{"compound": "stishovite (SiO2)", "system": "under uniaxial strain of +2.4% in the [110] direction", "method": "r2SCAN", "remark": "without LO-TO splitting", "top zone-centre optical mode [cm-1]": 937, "experiment": "unstrained SiO2 (P42/mnm): highest zone-centre phonon 966.2 cm⁻¹ (Raman)"}
{"compound": "HfZr2TiSi4", "space_group": "Pm", "method": "PET-OMat-S (machine-learned potential)", "remark": "without LO-TO splitting", "top zone-centre optical mode [cm-1]": 400}
{"compound": "TaIrO4", "space_group": "P2_1/c", "method": "RPBE", "remark": "without LO-TO splitting", "top zone-centre optical mode [cm-1]": 769}
{"compound": "HfNbN2", "space_group": "P-6m2", "system": "under uniaxial strain of +2% in the [11-20] direction", "method": "r2SCAN", "remark": "without LO-TO splitting", "top zone-centre optical mode [cm-1]": 636}
{"compound": "ScTaO4", "space_group": "Pnc2", "method": "r2SCAN+rVV10", "remark": "without LO-TO splitting", "top zone-centre optical mode [cm-1]": 862}
{"compound": "Zn2NBr", "space_group": "P3m1", "system": "on the lattice of Zn2NI", "method": "PBE+rVV10L", "remark": "without LO-TO splitting", "top zone-centre optical mode [cm-1]": 573}
{"compound": "InAl5P6", "space_group": "Cm", "method": "PET-OMAD-S (machine-learned potential)", "remark": "without LO-TO splitting", "top zone-centre optical mode [cm-1]": 439}
{"compound": "Al3As2Sb", "space_group": "I-4m2", "method": "PBE", "remark": "without LO-TO splitting", "top zone-centre optical mode [cm-1]": 360}
{"compound": "ordered Si0.375Ge0.625", "space_group": "P-43m", "system": "(001)-plane biaxial strain: +1%", "method": "Tersoff (force field)", "remark": "without LO-TO splitting", "top zone-centre optical mode [cm-1]": 436}
{"compound": "tetradymite-type Sb2SeTe2", "space_group": "R-3m", "system": "+3% biaxial strain in the (0001) plane", "method": "PBE+D3(BJ)", "remark": "without LO-TO splitting", "top zone-centre optical mode [cm-1]": 169, "experiment": "unstrained Sb2SeTe2 (rhombohedral tetradymite-type, R-3m): highest zone-centre phonon 168 cm⁻¹ (300 K, polarised micro-Raman)"}
{"compound": "CrAuZn2", "space_group": "P4/mmm", "method": "PET-OMat-S (machine-learned potential)", "remark": "not the ground state; without LO-TO splitting", "top zone-centre optical mode [cm-1]": 207}
{"compound": "KYF4", "space_group": "R-3m", "method": "PBE", "remark": "without LO-TO splitting", "top zone-centre optical mode [cm-1]": 434}
{"compound": "GaAlNP", "space_group": "Pmm2", "method": "PBE", "remark": "without LO-TO splitting", "top zone-centre optical mode [cm-1]": 552}
{"compound": "La4Y2O9", "space_group": "R3", "system": "+0.5% biaxial strain in the (0001) plane", "method": "MACE-MPA-0 (machine-learned potential)", "remark": "without LO-TO splitting", "top zone-centre optical mode [cm-1]": 500}
{"compound": "wurtzite NiO", "system": "same cell size and shape as ZnO", "method": "PBEsol", "remark": "without LO-TO splitting", "top zone-centre optical mode [cm-1]": 414, "experiment": "unstrained NiO (R-3m): highest zone-centre phonon 398.6 cm⁻¹ (295 K, infrared reflectivity)"}
{"compound": "BiTe", "space_group": "Fm-3m", "method": "GFN1-xTB (tight binding)", "remark": "without LO-TO splitting", "top zone-centre optical mode [cm-1]": 159, "experiment": "BiTe (P-3m1): highest zone-centre phonon 128 cm⁻¹ (film, Raman at room temperature)"}
{"compound": "ZrO2", "space_group": "P42/nmc", "system": "-2.4% biaxial strain in the (110) plane", "method": "PBE", "remark": "without LO-TO splitting", "top zone-centre optical mode [cm-1]": 653, "experiment": "unstrained ZrO2 (tetragonal, P42/nmc): highest zone-centre phonon 648 cm⁻¹ (powder, Raman spectroscopy)"}
{"compound": "Cd3SeTe2", "space_group": "P3m1", "method": "PBE+D3", "remark": "without LO-TO splitting", "top zone-centre optical mode [cm-1]": 183}
{"compound": "HgCd2STe2", "space_group": "P3m1", "method": "r2SCAN", "remark": "without LO-TO splitting", "top zone-centre optical mode [cm-1]": 259}
{"compound": "InTe", "space_group": "P6_3/mmc", "system": "under uniaxial strain of +0.8% in the [11-20] direction", "method": "LDA", "remark": "without LO-TO splitting", "top zone-centre optical mode [cm-1]": 214}
{"compound": "K2Au2I3Br3", "space_group": "Fmm2", "method": "SevenNet-0 (machine-learned potential)", "remark": "without LO-TO splitting", "top zone-centre optical mode [cm-1]": 200}
{"compound": "MgCu3O4", "space_group": "P-43m", "method": "MACE-MPA-0 (machine-learned potential)", "remark": "without LO-TO splitting", "top zone-centre optical mode [cm-1]": 455}
{"compound": "MnPtNi2", "space_group": "Cmmm", "method": "MACE-MPA-0 (machine-learned potential)", "remark": "not the ground state; without LO-TO splitting", "top zone-centre optical mode [cm-1]": 265}
{"compound": "trigonal Se", "system": "(0001)-plane biaxial strain: -3.6%", "method": "MACE-MPA-0+D3(BJ) (machine-learned potential)", "remark": "doubtful: it relaxed to a cell whose proportions differ from the given one's by over 8%; without LO-TO splitting", "top zone-centre optical mode [cm-1]": 192, "experiment": "unstrained Se (P3221): highest zone-centre phonon 237 cm⁻¹ (Raman-active A1 mode)"}